Within AMSET without the carriers' screening of phonons (r2SCAN's bands fitted to HSE06's, with spin-orbit coupling), Ba3SrMo4O16 (space group P-4) (temperature: 900, bands: hse06, carriers: electrons, doping: 19) is found to have an AMSET-calculated electron mobility μe at 900 K of 0.0 cm2/V·s, an AMSET electron mobility along the second-best axis at 900 K of 0.0 cm2/V·s, a ratio of POP to total scattering rate for electrons in the pristine crystal at T = 900 K of 98 %, a Fröhlich scattering rate for electrons in the pristine material at 900 K of 2110.1 per ps, a μe (n = 10¹⁹ cm⁻³, 900 K, AMSET) of 0.0 cm2/V·s and an AMSET n-type conductivity at 900 K for n = 10¹⁹ cm⁻³ of 0.00 S/cm.

Ge2Se3 (space group R-3m) (temperature: 300, grain: 20) was studied in Boltzmann equation in PET-MAD, on a structure that the potential relaxed and DFT didn't (remark: without scattering by electrons; metallic, and in good metals electrons carry most of the heat; the lattice part leaves out scattering by electrons, so may be too high), where its average lattice thermal conductivity at 300 K from the Boltzmann transport equation with a machine-learned potential equals 3.08 W/mK, its isotopically pure mean κL at 300 K (MLIP, BTE) equals 3.13 W/mK and its average lattice thermal conductivity at 300 K for a grain size of 20 nm (BTE, machine-learning potential) equals 1.77 W/mK.

Ru3Rh (space group P63/mmc) was studied in r2SCAN, from the Fermi surface, where its average plasma frequency equals 7.50 eV.

Within Ziman's formula (on r2SCAN's electron-phonon coupling, with PBEsol's spin-orbit correction), NaAuGe (space group Imm2) is found to have a (1/ρ)(dρ/dT) of the phonon-limited resistivity at 300 K in r2SCAN with any SOC correction of 0.349 % per K.

Within strained cells' levels (r2SCAN, without spin-orbit coupling), CuAlTe2 (space group I-42d) (temperature: 600, bands: hse06, carriers: holes, doping: 19) is found to have a valence-band deformation potential of 1.3 eV.

ScTaPt6 (space group P4/mmm) was studied in r²SCAN, where its volume equals 15.7 Å3/atom.

NaMg4Ga(001) surface (space group Pmma) was studied in r²SCAN, where its surface energy σ equals 0.44 J/m².

Cu2CdSiSe4 (space group I-42m) (temperature: 600, bands: hse06, carriers: electrons, doping: 19) was studied in strained cells' levels (r2SCAN, without spin-orbit coupling), where its CBM deformation potential E_def equals 6.0 eV.

Within r²SCAN, SrNiRh (space group Imma) is found to have a volume of 17.8 Å3/atom.

Within r²SCAN, CoB (space group Pnma) is found to have a magnetic moment per atom of 0.00 μ_B/atom.

Within r2SCANh, Cu2CdSiTe3S (space group Cm) is found to have a calculated minimum direct band gap of 1.34 eV, a calculated band gap with SOC of 1.25 eV, a ρ of 5.56 g/cc and an energy relative to competing phases of 34 meV per atom.

Within r2SCAN+rVV10, TiTaSe (space group P4/nmm) is found to have a volume of 18.5 Å3/atom.

Hf2ZrN4 (space group Cmcm) was studied in r²SCAN, where its maximum zone-center phonon frequency without the nonanalytic correction equals 718 cm⁻¹.

VOCl (space group Pmmn) was studied in r2SCAN+U+rVV10, where its highest magnetic moment on any atom equals 1.51 μ_B, its volume magnetization μ0M equals 0.00 T and its energy by which FM order is favored over the best competing order equals -13 meV per magnetic atom. In experiments on it, the ordered moment is 1.3 μB (for V, 2 K, neutron powder diffraction).

Within rev-vdW-DF2, Sr2In2S5 (space group P-3m1) is found to have a ρ of 3.84 g/cc and an energy relative to competing phases of 85 meV per atom.

Within Boltzmann equation in the hybrid HSE06, CuFeO3 (space group R-3) (remark: without scattering by spins) is found to have an anisotropy factor κ_lat(max)/κ_lat(min) at T = 300 K from the BTE with the HSE06 hybrid functional of 1.02, a lattice thermal conductivity along the least conductive direction at 300 K (BTE, HSE06) of 14.70 W/mK and an average κL at 300 K (HSE06, BTE) of 14.81 W/mK.

rock-salt YP (space group Fm-3m) was studied in r²SCAN, where its formation energy per atom equals -1.87 eV atom⁻¹. In the lab, it shows a formation enthalpy of -73.7 kcal/mol (NaCl type).

Hf4SiN3 (space group P63/mmc) was studied in GGA-PBEsol, where its shear modulus G equals 124 GPa and its elastic modulus equals 314 GPa.

SrV2O6 (space group Pnma) was studied in r2SCAN+U with the gap of HSE06, with independent particles, where its k (film, λ = 365 nm) equals 0.00 and its thin-film refractive index (n) at λ = 365 nm equals 2.39.

NaSc2S3 (space group P63/mmc) was studied in r²SCAN, where its magnetic moment per atom equals 0.00 μ_B/atom.

Within r2SCANh, Mg2Sn2AsP3 (space group C2) is found to have a total (electronic + ionic) dielectric constant of 10.5.

TiVInC (space group P-3m1) was studied in r²SCAN, where its volume equals 14.2 Å3/atom.

Within r²SCAN, Y3NbO7 (space group C2221) is found to have a shear modulus G of 83 GPa and an elastic modulus of 209 GPa. When Y3NbO7 (Fm-3m) is measured, the Young's modulus is 236 GPa.

YNi3Si2(121) surface (space group Imma) (ISPIN = 1) was studied in r²SCAN, where its work function equals 4.10 eV.